Computed values

Compound  Space group  Case  Theory  Remark  Result  experiment
D022 niobium trialuminide  -  -  r2SCAN0  -  a 3.816 angstrom; length of lattice vector c 8.550 angstrom  a = 3.844, c = 8.605 Å (D022)
Cs2TlAgBr6  Fm-3m  -  optB86b-vdW  -  formation energy -1.07 eV/atom  -
orthorhombic dipotassium sulfate  -  -  B3LYP  -  aggregate shear modulus 12.4 GPa; E_iso 32.2 GPa; effective isotropic Poisson ratio 0.298; single-crystal elastic constant C11 48.4 GPa; single-crystal elastic constant C12 15.7 GPa; single-crystal elastic constant C13 15.4 GPa  shear modulus 17.4 GPa, Young's modulus 44.1 GPa, Poisson's ratio 0.27
matlockite-type barium chlorofluoride  P4/nmm  -  DFT (PBEsol)  -  mean atomic volume 22.5 A^3/atom  volume 23.25 Å³/atom (diffraction)
alpha-MoSi2  I4/mmm  -  DFT (r2SCAN)  -  single-crystal elastic constant C33 541 GPa; single-crystal elastic constant C44 213 GPa; single-crystal elastic constant C66 204 GPa  C33 514 GPa (C11b, single crystal, 0 K values), C44 204.2 GPa, C66 193.6 GPa
rock-salt manganous oxide  Fm-3m  -  rVV10  -  mean atomic volume 11.0 A^3/atom  volume 10.99 Å³/atom (diffraction)
orthorhombic Pb2(VO)3(SeO3)5  Pnma  DFT+U geometry obtained with the r2SCAN functional  PBEsol with its own U and V  -  spin moment per V atom 0.73 μ_B  -
orthorhombic BaEu2ZnO5  Pnma  -  PBEsol+U  on the crystal relaxed again in that, with a U of 8.8 eV on Eu  static ε_r 23.8  static permittivity 18.1 (ceramic, microwave frequency)
rock-salt LaN  Fm-3m  -  BEEF-vdW, with its ensemble's spread  -  formation energy -1.29 eV/atom  formation enthalpy -316.9 kJ/mol (powder, 298 K, oxide melt solution calorimetry)
rhombohedral Bi2Te3  R-3m  -  DFT (PBE)  without LO-TO splitting  highest phonon wavenumber at q = 0 (without LO–TO splitting) 137 cm-1  highest zone-centre phonon 134 cm⁻¹ (single crystal, 298 K, A1g Raman mode, bulk, Raman spectroscopy)
hexagonal Pr3Ga3Ge2O10S3  P-62c  -  HSEsol  -  a 10.008 angstrom; length of lattice vector c 7.354 angstrom  -
Hf5Sn3  P63/mcm  -  r2SCAN0  -  formation energy -0.50 eV/atom  -
orthorhombic Cs2CdGe3Se8  P212121  -  rVV10  -  calculated smallest direct gap 1.04 eV  band gap 2.49 eV (orthorhombic)
chalcopyrite silver selenogallate  -  -  rev-vdW-DF2  -  bulk elastic modulus 54 GPa  bulk modulus 54.8 GPa (chalcopyrite)
crednerite CuMnO2  -  -  PBE+U  -  formation energy -1.47 eV/atom  -
tetragonal Sr2ZnSn2OS6  P-421m  single point on the r2SCAN geometry  B3LYP  -  calculated VBM–CBM gap 3.40 eV  band gap 3.52 eV
NaCl-type caesium hydride  -  -  r2SCAN+rVV10  -  bulk elastic modulus 11 GPa  bulk modulus 7.6 GPa (X-ray diffraction)
zinc-blende InP  F-43m  -  HSEsol  -  mean atomic volume 25.1 A^3/atom  volume 25.41 Å³/atom (diffraction)
rock-salt VO  Fm-3m  -  PBE+D3  -  spin moment per V atom 1.11 μ_B  -
orthorhombic BaHo2CuO5  Pnma  -  hybrid DFT (HSE06)  in its own antiferromagnetic order; 4f moments left out  net spin moment 0.00 μ_B/atom  -
orthorhombic CuFe2S3  -  -  MS2  -  calculated smallest direct gap 0.73 eV  -
Ti2CS  P63/mmc  -  DFT (r2SCAN)  -  a 3.203 angstrom; length of lattice vector c 11.222 angstrom  a = 3.21, c = 11.2 Å (hexagonal)
zinc aluminate spinel  -  -  r2SCAN+D3  -  top Γ-point phonon frequency ν_max with the long-range dipole-dipole (LO-TO) correction 838 cm-1  -
orthorhombic bismuth selenide iodide  Pnma  -  r2SCANh  -  calculated VBM–CBM gap 2.35 eV  band gap 1.3 eV (experimental value quoted from Springer Materials)